First-principles data

HfMoGe [Pnma, no. 62] by rev-vdW-DF2 (remark: doubtful: it includes the strain energy of another functional's geometry) -> formation energy -0.52 eV/atom
CrB-type NiB, C_B, 8.33% C doping by r2SCAN meta-GGA -> lattice constant a 2.985 Å, lattice constant b 7.275 Å, lattice constant c 2.918 Å, mean distance from the doped site to its 2 nearest neighbours 1.607 Å, change in volume per atom 0.250 %
Ir4Ni [R-3m], (0001) surface, 10.7 Å film by HSE06 hybrid DFT -> density of states within about 0.2 eV of the Fermi level 0.804 states/eV per atom
Au4In2Sb [R-3m, no. 166], (10-11)-oriented surface, 12.5 Å thick film by r2SCAN meta-GGA -> surface energy 0.51 J/m2
La2Co4SiGeN2 [Amm2, no. 38] by HSEsol -> density of states within about 0.4 eV of the Fermi level 0.283 states/eV per atom, spin polarisation near the Fermi level -0.89 %, largest spin moment on one atom 1.859 μB
LaY2Cu2Al7 [C2/m, no. 12], La_Cu (q = 0), 36-atom simulation cell, with respect to the elemental phases by PET-OMat-S (machine-learned potential) -> formation energy 3.06 eV
MoRh4 [I4/mmm, no. 139] by r2SCAN+rVV10 -> volume 13.9 Å³/atom
CaMgAl4 [F-43m, no. 216], V_Al (q = 0), 48-atom simulation cell, with respect to the elemental phases by r2SCAN+D3(BJ) (remark: doubtful: it includes the strain energy of another functional's geometry) -> formation energy 0.95 eV
Na2O [P42/mnm, no. 136] by SevenNet-0+D3(BJ) (machine-learned potential) -> volume 16.2 Å³/atom [measured: Na2O (Fm-3m): volume 14.25 Å³/atom (diffraction)]
HfWSi [Pnma, no. 62], Ir_W, 1 of 8 replaced by DFT (PBEsol) -> density of states within about 0.4 eV of the Fermi level 0.484 states/eV per atom
LaIrAl2 [R3m, no. 160], (11-20)-oriented surface, 8.7 Å thick film by vdW-DF -> work function 3.35 eV
Rb2CdZn2S4 [C2/m, no. 12] by r2SCAN meta-GGA -> lattice constant a 15.71 Å, lattice constant b 3.893 Å, lattice constant c 7.589 Å
Pb3S2Se [P21/m, no. 11], (0 1 0)-oriented surface, 8.4 Å thick film by MGGAC -> electron affinity 3.13 eV
YSc2Al [P4mm] by PET-OMat-S (machine-learned potential) -> elastic constant C44 51.01 GPa, Poisson's ratio (Hill average) 0.274, longitudinal speed of sound in a polycrystal 5.209 km/s, transverse speed of sound in a polycrystal 2.907 km/s, elastic Debye temperature 332.9 K
InAl2As3 [Pmn21, no. 31] by r2SCAN+D3(BJ)-ATM -> theoretical smallest direct gap 1.403 eV
TaWS3Se, V_S (q = 0) (site 2 of 3) in a sheet, 36-atom supercell by HSE06 hybrid DFT -> density of states within about 0.4 eV of the Fermi level 0.153 states/eV per atom
fcc Ir [Fm-3m], Er substituting for Ir, 1 in 27 by DFT (PBEsol) -> density of states within about 0.4 eV of the Fermi level 1.089 states/eV per atom, spin polarisation near the Fermi level -14.74 %, largest spin moment on one atom 2.765 μB
Al4PAs2Sb [I-42m] by MACE-MPA-0 (machine-learned potential) -> elastic constant C44 48.90 GPa, Poisson's ratio (Hill average) 0.298, Vickers hardness (empirical estimate) 5.419 GPa, longitudinal speed of sound in a polycrystal 5.920 km/s, transverse speed of sound in a polycrystal 3.174 km/s, elastic Debye temperature 366.3 K
MgPbSe2 [R3m], (11-20) surface, 6.0 Å film by MACE-MPA-0 (machine-learned potential) -> surface energy 0.33 J/m2
NbMoCo6 [Pmm2, no. 25], W_Mo, 1 of 4 replaced by r2SCAN meta-GGA -> substitution energy -0.06 eV
BeSiP2 [I-42d, no. 122] by MACE-MPA-0+D3(BJ) (machine-learned potential) -> formation energy -0.40 eV/atom
Y3Zn4Al7 [C2/m, no. 12], Mg_Zn (9-fold site), 1 of 12 replaced by PET-OMat-S (machine-learned potential) -> substitution energy 0.77 eV
NiAs-type BaO [P63/mmc], (11-20) surface, 11.2 Å film by MACE-MPA-0 (machine-learned potential) -> surface energy 0.53 J/m2
W2Cu5Pt7Ni2 [I-42m, no. 121] by MACE-MPA-0 (machine-learned potential) -> volume 13.9 Å³/atom
Zr3CuAl3Si2 [P31m, no. 157], In_Al, 1 of 9 replaced by DFT (PBEsol) -> density of states within about 0.4 eV of the Fermi level 0.418 states/eV per atom
PdNiCu [I4mm], neutral Cu vacancy, 27-atom cell by HSE06 hybrid DFT -> density of states within about 0.4 eV of the Fermi level 0.279 states/eV per atom, spin polarisation near the Fermi level -15.34 %, largest spin moment on one atom 0.970 μB
WMn2Si [P4/mmm, no. 123], V_W (q = 0), 32-atom simulation cell, with respect to the elemental phases by OFR2 (remark: doubtful: it includes the strain energy of another functional's geometry) -> formation energy 2.68 eV
Mn2Rh3Ge [P-3m1, no. 164], (11-20)-oriented surface, 8.5 Å thick film by HSE06 hybrid DFT -> work function 4.46 eV
In2Al5AsSb6 [Imm2, no. 44], In_Al (q = 0) (site 2 of 5), 28-atom simulation cell, with respect to the elemental phases by MACE-MPA-0 (machine-learned potential) -> formation energy 0.15 eV
Pd2BiTe3 [P-3m1, no. 164], P_Te, 1 of 18 replaced by DFT (PBEsol) -> substitution energy 0.67 eV
V8Pt, (101) film, about 11 Å thick ({310} on the underlying cubic axes), with Ta for the outermost V by r2SCAN meta-GGA -> work function 3.83 eV
Zr6AlTe2 [P31m, no. 157], Zr_Te (q = 0), 27-atom simulation cell, with respect to the elemental phases by PET-OMAD-S (machine-learned potential) -> formation energy 3.37 eV